{"compound": "ErBiW2O9", "space_group": "Pnma", "measured": "volume 13.79 Å³/atom (293 K, diffraction)", "method": "MS2", "volume per atom [Å³/atom]": 13.5}
{"compound": "rock-salt LiCl", "measured": "optical gap 8.6 eV (lowest absorption peak)", "method": "r²SCAN", "calculated direct band gap [eV]": 7.26}
{"compound": "MgB4", "space_group": "Pnma", "measured": "a = 5.464, b = 4.428, c = 7.472 Å (diffraction, on the paper's own axes)", "method": "vdW-DF3-opt2", "lattice parameter a [angstrom]": 5.475, "length of lattice vector b [angstrom]": 4.388, "unit cell dimension c [angstrom]": 7.383}
{"compound": "Na2ZnGe2Se6", "space_group": "I4/mcm", "method": "optB88-vdW", "calculated direct band gap [eV]": 1.23}
{"compound": "Cs2PdSe8", "space_group": "I41/acd", "method": "BEEF-vdW", "calculated VBM–CBM gap [eV]": 1.21}
{"compound": "CoFe2O4", "space_group": "Imma", "measured": "CoFe2O4 (spinel, Fd-3m): saturation moment per atom 0.529 μB", "method": "HSE", "net magnetization [μB/atom]": 0.43}
{"compound": "Dy4GaSbS9", "space_group": "Aea2", "system": "on the r2SCAN structure", "measured": "band gap 2.58 eV (orthorhombic)", "method": "DD-r²SCANH", "remark": "4f levels left out", "calculated direct band gap [eV]": 3.45}
{"compound": "half-Heusler HoNiSb", "system": "on the r2SCAN structure", "method": "LC-ωPBE", "remark": "4f levels left out", "calculated direct band gap [eV]": 5.10}
{"compound": "YMnO3", "space_group": "P63cm", "method": "r²SCAN", "atomization energy per atom [eV/atom]": 6.21}
{"compound": "chalcopyrite ZnGeAs2", "method": "optB86b-vdW", "rigidity modulus μ of the isotropic aggregate [GPa]": 38.0, "E (polycrystalline average) [GPa]": 95.1, "ν_iso": 0.249, "elastic modulus C11 [GPa]": 97.5, "elastic modulus C12 [GPa]": 45.7, "elastic modulus C13 [GPa]": 46.4}
{"compound": "AgIO3", "space_group": "Pca2_1", "measured": "band gap 3.4 eV (approximate value)", "method": "r²SCAN, corrected for spin-orbit coupling", "calculated direct band gap [eV]": 2.71}
{"compound": "BaV2O5(SeO3)", "space_group": "Pnma", "system": "on the r2SCAN structure", "measured": "band gap 2.13 eV (powder, UV-vis diffuse reflectance)", "method": "DD-r²SCANH with spin-orbit coupling", "calculated VBM–CBM gap [eV]": 4.08}
{"compound": "Ta2AlC MAX phase", "method": "r²SCAN-L", "heat of formation [eV/atom]": -0.54}
{"compound": "EuBiW2O9", "space_group": "Pnma", "method": "revPBE+D3", "net magnetization [μB/atom]": 0.46}
{"compound": "CuAl2-type Mn2B", "method": "DFT-LDA", "Mn spin moment [μB]": 0.00, "B spin moment [μB]": 0.00}
{"compound": "UO", "space_group": "Fm-3m", "method": "vdW-DF2", "U spin moment [μB]": 1.81}
{"compound": "MnI2", "space_group": "P-3m1", "method": "vdW-DF3-opt2", "volume per atom [Å³/atom]": 32.4}
{"compound": "PtTe", "space_group": "R-3m", "measured": "a = 3.953, c = 19.794 Å (single crystal, 200 K, single-crystal X-ray diffraction)", "method": "rVV10", "lattice parameter a [angstrom]": 4.049, "unit cell dimension c [angstrom]": 20.784}
{"compound": "WCl4", "space_group": "C2/m", "method": "revPBE+D3", "W spin moment [μB]": 0.00}
{"compound": "Tl2Hg3Se4", "space_group": "C2/c", "system": "on the r2SCAN+rVV10 structure", "measured": "optical gap 1.57 eV (at an unstated temperature)", "method": "PBEsol-1/2", "calculated direct band gap [eV]": 1.88}
{"compound": "pyrophanite (MnTiO3)", "space_group": "R-3", "measured": "formation enthalpy -1359 kJ/mol, or -2.817 eV/atom (hexagonal, 298 K)", "method": "BLYP", "heat of formation [eV/atom]": -2.54}
{"compound": "Hg2SO4", "space_group": "P2/c", "measured": "a = 6.277, b = 4.429, c = 8.36 Å (single crystal, 295 K, single-crystal X-ray diffraction, on the paper's own axes)", "method": "vdW-DF2", "lattice parameter a [angstrom]": 6.473, "length of lattice vector b [angstrom]": 4.601, "unit cell dimension c [angstrom]": 8.761, "β angle [°]": 92.77}
{"compound": "Mn2O3", "space_group": "Pbca", "measured": "Mn2O3 (ζ, perovskite, P-1): band gap 0.45 eV (direct)", "method": "HSE", "calculated VBM–CBM gap [eV]": 2.25}
{"compound": "cubic Laves phase YAl2", "measured": "bulk modulus 80 GPa", "method": "PBEsol, Reuss's bound at 300 K, on the crystal relaxed again in that", "B_0 [GPa]": 81}
{"compound": "delta-VN", "measured": "volume 8.82 Å³/atom (293 K, diffraction)", "method": "vdW-DF-cx", "volume per atom [Å³/atom]": 8.5}
{"compound": "hauerite (MnS2)", "space_group": "Pa-3", "method": "BEEF-vdW", "rigidity modulus μ of the isotropic aggregate [GPa]": 33.3, "E (polycrystalline average) [GPa]": 83.2, "ν_iso": 0.248, "elastic modulus C11 [GPa]": 99.5, "elastic modulus C12 [GPa]": 32.8, "elastic modulus C13 [GPa]": 32.8}
{"compound": "ZrW2O8", "space_group": "P213", "measured": "C11 128.4 GPa (alpha, cubic, 300 K, resonant ultrasound), C12 75.5 GPa (0 K, resonant ultrasound)", "method": "PBE0", "rigidity modulus μ of the isotropic aggregate [GPa]": 34.4, "E (polycrystalline average) [GPa]": 92.6, "ν_iso": 0.347, "elastic modulus C11 [GPa]": 157, "elastic modulus C12 [GPa]": 72.2, "elastic modulus C13 [GPa]": 72.2}
{"compound": "Ba2YInTe5", "space_group": "Cmc2_1", "measured": "a = 4.514, b = 20.087, c = 14.093 Å (153 K, diffraction, on the paper's own axes)", "method": "r²SCANh", "lattice parameter a [angstrom]": 4.560, "length of lattice vector b [angstrom]": 20.437, "unit cell dimension c [angstrom]": 14.343}
{"compound": "matlockite-type BaClF", "measured": "C11 71.9 GPa (sound velocities), C12 28.2 GPa (sound velocities), C13 31.9 GPa (sound velocities)", "method": "revPBE", "rigidity modulus μ of the isotropic aggregate [GPa]": 15.5, "E (polycrystalline average) [GPa]": 40.4, "ν_iso": 0.305, "elastic modulus C11 [GPa]": 58.8, "elastic modulus C12 [GPa]": 18.9, "elastic modulus C13 [GPa]": 27.1}
{"compound": "Cu2ZnSiS4", "space_group": "Pmn2_1", "measured": "band gap 3.04 eV (orthorhombic, wurtzite-derived)", "method": "PBE0", "calculated VBM–CBM gap [eV]": 3.35}
{"compound": "rhombohedral Sm", "measured": "volume 33.12 Å³/atom (diffraction)", "method": "r²SCAN+D3", "volume per atom [Å³/atom]": 33.6}
{"compound": "KNb3O8", "space_group": "Cmcm", "method": "r²SCAN+rVV10", "ω_max(Γ) with LO-TO splitting [1/cm]": 1006}